C4H4O2N2 (P-1)
functional: r²SCAN+rVV10
distance to the next valence band: 0.15 eV

Cs4PtS (P4/mmm)
functional: r²SCAN
elastic constant (C11): 22.2 GPa
elastic constant (C12): 13.2 GPa
elastic constant (C13): 8.9 GPa
elastic constant (C33): 26.0 GPa
elastic constant (C44): 3.9 GPa
elastic constant (C66): 8.7 GPa

NaBC6H3F5 (P2_1)
functional: r²SCAN+rVV10
volume: 10.8 Å³ per atom
measured: volume = 11.77 Å³/atom (173 K, diffraction)

Au(BF4)F (P4/n)
functional: HSE
sizes of the largest moments within atomic spheres (Au): 0.53 μB

La2Zn3 (Fdd2)
functional: r²SCAN
field gradient Vzz (La): 9.49 ×10²¹ V/m²
field gradient's asymmetry (La): 0.49
quadrupole coupling size (La): 47.3 MHz
highest NQR line (La): 9.88 MHz

Fe3CoNi2 (Cmmm)
functional: r²SCAN
formation energy: -0.07 eV per atom

C32H30Cl4N4O4 (P-1)
functional: r²SCAN+rVV10
mean electron effective mass: 3.90 electron masses

Y4ON3 (Pm-3m)
functional: r²SCAN
interband ε2 (3 eV): 2.4
interband ε2 (5 eV): 3.4

K3TiBr7 (Cm)
functional: HSE
theoretical band gap: 2.01 eV

C4H2N3S2 (P-1)
functional: r²SCAN+rVV10
electrons per atom (filled shells, S 3p): 3.3
band centre from the valence band top (filled shells, S 3p): -5.21 eV

Ta2V4Ge3N3 (C2/c)
functional: r²SCAN
mean Bader charge (Ta): 1.59 e
mean Bader charge (V): 1.22 e
mean Bader charge (Ge): -0.90 e
mean Bader charge (N): -1.80 e

Rb6CaCl8 (R-3)
functional: r²SCAN+rVV10
electron mass (in the ab plane): 0.50 m_e
electron mass (along c): 0.46 m_e

MnCu2Al3 (P4/mmm)
functional: r²SCAN
nearest neighbours (Cu–Al): 2.55 Å
nearest neighbours (Mn–Al): 2.63 Å

Nd2BC (C2/m)
functional: r²SCAN+rVV10
elastic constant (C44): 36.2 GPa
elastic constant (C55): 22.3 GPa
elastic constant (C66): 9.2 GPa
elastic constant (C15): -4.1 GPa
elastic constant (C25): -0.8 GPa
elastic constant (C35): 8.6 GPa

Bi3Mn4O12(NO3) (P312)
functional: r²SCAN+U+rVV10
electrons per atom (filled shells, N 2p): 1.8
band centre from the valence band top (filled shells, N 2p): -9.10 eV
electrons per atom (filled shells, O 2p): 4.9
band centre from the valence band top (filled shells, O 2p): -3.58 eV

GaNb4Se4S4 (F-43m)
functional: r²SCAN
mean Bader basin volume (Ga): 14.6 Å³
mean Bader basin volume (Nb): 13.5 Å³
mean Bader basin volume (Se): 27.2 Å³
mean Bader basin volume (S): 25.3 Å³

CaC (C2/m)
functional: r²SCAN+rVV10
electrons per atom (filled shells, C 2p): 3.4
band centre from the Fermi level (filled shells, C 2p): -4.75 eV

AgAl5S8 (F-43m)
functional: r²SCAN
formation energy: -1.12 eV per atom

BaMgZnSi2 (I-4m2)
functional: r²SCAN
theoretical band gap: 0.00 eV

V3WIr6 (P21/m)
functional: r²SCAN
net magnetic moment: 0.00 μB per atom

Sr8PdRh3O16 (I-4)
functional: r²SCAN
magnetisation: 0.091 T
spin polarisation at Fermi level: -100 %

Y2CoAl4Ge2 (I4/mmm)
functional: r²SCAN
interband ε2 (0.5 eV): 17
interband ε2 (0.75 eV): 16
interband ε2 (1 eV): 21
interband ε2 (1.25 eV): 21
interband ε2 (1.5 eV): 21
interband ε2 (2 eV): 19

Ni2AlGe3 (C222_1)
functional: r²SCAN
volume: 14.3 Å³ per atom

Sr2Pd2Ga3 (C2/m)
functional: r²SCAN
interband ε2 (3 eV): 8.6
interband ε2 (5 eV): 4.9

C14H14CdN4S2 (P2_1/c)
functional: r²SCAN+rVV10
electrons per atom (filled shells, Cd 4d): 10
band centre from the valence band top (filled shells, Cd 4d): -7.31 eV
electrons per atom (filled shells, C 2p): 2.8
band centre from the valence band top (filled shells, C 2p): -4.63 eV
electrons per atom (filled shells, N 2p): 3.9
band centre from the valence band top (filled shells, N 2p): -4.81 eV

K2AgBi (Cmcm)
functional: r²SCAN+rVV10
electron mass (along b): 0.21 m_e
electron mass (along c): 0.21 m_e
electron mass (along a): 0.36 m_e

Ag5MgCl12 (C2/m)
functional: r²SCAN+rVV10
energy above hull: 46 meV/atom
cohesive energy: 2.66 eV/atom
density: 3.94 g/cm³

Sc4PdGa12 (Im-3m)
functional: r²SCAN
shear modulus: 53.4 GPa
Young's modulus: 135 GPa
Poisson ratio: 0.26
density: 6.45 g/cm³
hydrostatic bulk modulus: 94.1 GPa
universal anisotropy index: 0.01

Gd2HgPb3 (Cmmm)
functional: r²SCAN
plasma frequency: 4.10 eV
rms Fermi velocity: 6.05 ×10⁵ m/s
resistivity times mean free path: 19.1 ×10⁻¹⁶ Ω m²
lowest plasma frequency: 3.64 eV
highest plasma frequency: 4.42 eV
resistivity times mean free path along best axis: 15.3 ×10⁻¹⁶ Ω m²

K3YSc2Se6 (C2/m)
functional: r²SCAN+rVV10
hole mass (along a): 0.46 m_e
hole mass (along b): 0.46 m_e
hole mass (normal to the ab plane): 3.4 m_e

ZrTaAl2 (Pnma)
functional: r²SCAN
unscreened plasma energy of free electrons: 3.15 eV
least unscreened plasma energy over polarisations: 2.56 eV
lowest plasmon: 17.61 eV
sunlight absorbed by an opaque piece: 45 %
daylight through a 10 nm film: 24 %
width of hyperbolic range: 0.00 eV

Na3TbEr2O6 (C2/m)
functional: r²SCAN
electrons per atom (filled shells, Tb 5d): 1.3
band centre from the valence band top (filled shells, Tb 5d): -1.79 eV
electrons per atom (filled shells, Er 5d): 1.3
band centre from the valence band top (filled shells, Er 5d): -1.77 eV
electrons per atom (filled shells, O 2p): 5.0
band centre from the valence band top (filled shells, O 2p): -1.16 eV